| Compound | Space group | Case | expt. | Method | Remark | Result |
|---|---|---|---|---|---|---|
| Na₂Hg₂CaBi₂ | R3̄m, no. 166 | -1% biaxial strain parallel to (0001) | - | r²SCAN | - | D(E) averaged from about 0.2 eV below to about 0.2 eV above EF 0.336 states/eV per atom; strain-induced change in total energy 1.243 meV atom⁻¹; average in-plane stress (tensile positive) -0.631 GPa |
| Pd₂Al | C2/m, no. 12 | - | - | r²SCAN | - | D(E) averaged from about 0.2 eV below to about 0.2 eV above EF 0.263 states/eV per atom; G_VRH 55.67 GPa; Young's modulus E in the Hill approximation 150.9 GPa; Poisson's ratio (Voigt–Reuss–Hill average) 0.356; vL (polycrystal) 5.199 km s⁻¹; polycrystalline transverse sound velocity 2.461 km s⁻¹ |
| Sr₃SiO | Pm3̄m, no. 221 | cell parameters taken from Ca₃SiO | - | vdW-DF-C09 | - | D(E) averaged from about 0.2 eV below to about 0.2 eV above EF 0.044 states/eV per atom |
| SrMgPd₂Hg | I4̄m2, no. 119 | - | - | LDA (VWN) | - | D(E) averaged from about 0.2 eV below to about 0.2 eV above EF 0.377 states/eV per atom |
| ZrCr4Co | P4/mmm | - | - | r2SCAN+rVV10 | doubtful: the run may have ended in a false, metastable or unconverged electronic or spin state | D(E) averaged from about 0.2 eV below to about 0.2 eV above EF 1.013 states/eV per atom; spin polarization P close to the Fermi level -36.66 %; maximum spin magnetic moment on a single atom 2.788 μB |
| Ge₂SnSe₂Te₂ | C2/m, no. 12 | - | - | r2SCAN+rVV10 | - | D(E) averaged from about 0.2 eV below to about 0.2 eV above EF 0.340 states/eV per atom |
| CsInCl₃ | Pm3̄m, no. 221 | - | - | GGA-PBEsol | - | D(E) averaged from about 0.2 eV below to about 0.2 eV above EF 0.178 states/eV per atom |
| Sc₂SiSe | R3̄m, no. 166 | - | - | GGA-PBEsol | - | D(E) averaged from about 0.2 eV below to about 0.2 eV above EF 0.282 states/eV per atom; mean magnitude of the group velocity on the Fermi surface 4.766 10⁵ m/s |
| Ti₅WRu₄ | P4/mmm, no. 123 | external pressure of 8 GPa | - | r²SCAN | - | D(E) averaged from about 0.2 eV below to about 0.2 eV above EF 0.411 states/eV per atom |
| Y₂Pd₃ZnSi₄ | P4̄m2, no. 115 | -1% biaxial strain parallel to (001) | - | r²SCAN | - | D(E) averaged from about 0.2 eV below to about 0.2 eV above EF 0.298 states/eV per atom; average in-plane stress (tensile positive) -0.389 GPa |
| WN | P63/mmc | on the lattice of NbN | - | rSCAN | - | D(E) averaged from about 0.2 eV below to about 0.2 eV above EF 0.515 states/eV per atom |
| TaMoCo5Ni | P4/mmm | - | - | r2SCAN+rVV10 | - | D(E) averaged from about 0.2 eV below to about 0.2 eV above EF 0.361 states/eV per atom; spin polarization P close to the Fermi level -47.66 %; maximum spin magnetic moment on a single atom 0.577 μB |
| Mn4Pt2CuAg | C222 | +3% biaxial strain in the (001) plane, other dimensions held | - | HSE | - | D(E) averaged from about 0.2 eV below to about 0.2 eV above EF 0.300 states/eV per atom; spin polarization P close to the Fermi level -1.18 %; maximum spin magnetic moment on a single atom 4.377 μB |
| V₇Ru | I4/mmm, no. 139 | - | - | r²SCAN | - | D(E) averaged from about 0.2 eV below to about 0.2 eV above EF 1.085 states/eV per atom |
| GaB₂ | P6/mmm, no. 191 | - | - | GGA-PBEsol | - | D(E) averaged from about 0.2 eV below to about 0.2 eV above EF 0.157 states/eV per atom; mean magnitude of the group velocity on the Fermi surface 15.83 10⁵ m/s |
| Hf₃SSe₃Te₂ | Cm, no. 8 | uniaxially strained by -0.75% along [010] | - | MS1 | - | D(E) averaged from about 0.2 eV below to about 0.2 eV above EF 0.080 states/eV per atom |
| MnCo2Ge | Fm-3m | -1.6% biaxial strain in the (001) plane | unstrained MnCo2Ge (Fm-3m): ordered moment = 3.25 μB (for Mn, XMCD) | TASK | - | D(E) averaged from about 0.2 eV below to about 0.2 eV above EF 0.407 states/eV per atom; mean magnitude of the group velocity on the Fermi surface 4.845 10⁵ m/s; spin polarization P close to the Fermi level 15.85 %; maximum spin magnetic moment on a single atom 3.493 μB |
| yuanjiangite (AuSn) | - | -2% biaxial strain parallel to (0001) | - | LAK | - | D(E) averaged from about 0.2 eV below to about 0.2 eV above EF 0.361 states/eV per atom; mean magnitude of the group velocity on the Fermi surface 11.46 10⁵ m/s; average in-plane stress (tensile positive) -1.503 GPa |
| Sc₃CoIn | P6₃/mmc, no. 194 | - | - | mBEEF | - | D(E) averaged from about 0.2 eV below to about 0.2 eV above EF 0.894 states/eV per atom |
| ScPtAlGe | Cmcm, no. 63 | - | - | r²SCAN | doubtful: it relaxed to a cell whose proportions differ from the given one's by over 8% | D(E) averaged from about 0.2 eV below to about 0.2 eV above EF 0.337 states/eV per atom |
| Ag₂MnI₆ | Fm3̄m, no. 225 | - | - | HSE | - | D(E) averaged from about 0.2 eV below to about 0.2 eV above EF 0.299 states/eV per atom; spin polarization P close to the Fermi level 37.50 %; maximum spin magnetic moment on a single atom 3.961 μB |
| AuLi₈ | I4/mmm, no. 139 | cell parameters taken from AuAg₈ | - | GGA-PBEsol | - | D(E) averaged from about 0.2 eV below to about 0.2 eV above EF 0.399 states/eV per atom |
| TaV₂Si₆ | C222, no. 21 | external pressure of 5 GPa | - | SG4 | - | D(E) averaged from about 0.2 eV below to about 0.2 eV above EF 0.485 states/eV per atom |
| Cu3Au-type PdCu₃ | - | uniaxially strained by -2% along [111] | - | LDA (VWN) | - | D(E) averaged from about 0.2 eV below to about 0.2 eV above EF 0.366 states/eV per atom; mean magnitude of the group velocity on the Fermi surface 6.920 10⁵ m/s |
| In₅As₄Sb | R3̄m, no. 166 | - | - | r²SCAN | - | D(E) averaged from about 0.2 eV below to about 0.2 eV above EF 0.476 states/eV per atom |
| MgScAl₆ | P4/mmm, no. 123 | -1% biaxial strain parallel to (001) | - | r²SCAN | - | D(E) averaged from about 0.2 eV below to about 0.2 eV above EF 0.339 states/eV per atom; strain-induced change in total energy 2.077 meV atom⁻¹; average in-plane stress (tensile positive) -1.991 GPa |
| Rb₂WBr₆ | Fm3̄m, no. 225 | - | - | GGA-PBEsol | - | D(E) averaged from about 0.2 eV below to about 0.2 eV above EF 1.092 states/eV per atom |
| MnIr₈ | I4/mmm, no. 139 | - | - | vdW-DF-cx | - | D(E) averaged from about 0.2 eV below to about 0.2 eV above EF 0.901 states/eV per atom; spin polarization P close to the Fermi level 1.54 %; maximum spin magnetic moment on a single atom 2.352 μB |
| C11b Cr₂Al | - | uniaxially strained by +1.5% along [001] | - | GGA-PBEsol | - | D(E) averaged from about 0.2 eV below to about 0.2 eV above EF 0.867 states/eV per atom; mean magnitude of the group velocity on the Fermi surface 2.726 10⁵ m/s; strain-induced change in total energy 1.975 meV atom⁻¹; axial stress under uniaxial loading (tensile positive) 3.475 GPa |
| CoNiV2Sb4 | P-3m1 | - | - | HSE | doubtful: the average over energy may be far from the value at the Fermi level itself, and can even change the other way | D(E) averaged from about 0.2 eV below to about 0.2 eV above EF 0.452 states/eV per atom |
| V2Cu | P-3m1 | - | - | optPBE-vdW | - | D(E) averaged from about 0.2 eV below to about 0.2 eV above EF 1.261 states/eV per atom |
| HfTi4MoSi4 | P4/m | - | - | DFT-LDA | - | D(E) averaged from about 0.2 eV below to about 0.2 eV above EF 0.480 states/eV per atom |